Simulation summary

1. cubic La$_3$Cu$_3$Bi$_4$ in I$\bar{4}$3d, no. 220: HSE06 calculated band-gap energy 0.53 eV
2. triclinic CuGaGeSiAs$_2$P$_2$ in P1, no. 1: HSE06 calculated band-gap energy 1.13 eV
3. tetragonal niobium diboride (NbB$_2$) in I4$_1$/amd, no. 141: r²SCAN calculated band-gap energy 0.00 eV; vs lab value: NbB2 (P6/mmm): band gap = 0 eV (a metal, no gap)
4. tetragonal barium tritelluride (BaTe$_3$) in P$\bar{4}$2$_1$m, no. 113: r2SCANh calculated band-gap energy 1.61 eV
5. tetragonal TiTaBi$_2$ in P4mm, no. 99: r2SCAN+D4 calculated band-gap energy 0.00 eV
6. hexagonal MnFeNi$_6$ in P$\bar{6}$m2, no. 187: r²SCAN calculated band-gap energy 0.00 eV
7. rhombohedral NaHf$_5$Al$_4$C$_8$ in R$\bar{3}$m, no. 166: r²SCAN calculated band-gap energy 0.00 eV
8. RbLi2I3 in Pmn21: r2SCAN+rVV10 calculated band-gap energy 4.10 eV
9. tetragonal antimony sesquioxide (Sb$_2$O$_3$) in P4$_2$/nmc, no. 137: r²SCAN calculated band-gap energy 2.37 eV; vs lab value: Sb2O3 (senarmontite, Fd-3m): band gap = 4.2 eV
10. rhombohedral CaHf$_5$TiTaCo$_7$Sb$_7$As in R3m, no. 160: HSE06 calculated band-gap energy 0.50 eV
11. orthorhombic MgHgAs$_8$ in C222$_1$, no. 20: r²SCAN calculated band-gap energy 0.08 eV
12. rhombohedral strontium dithionate (SrS$_2$O$_6$) in R$\bar{3}$m, no. 166: G0W0 with spin-orbit coupling calculated band-gap energy 8.12 eV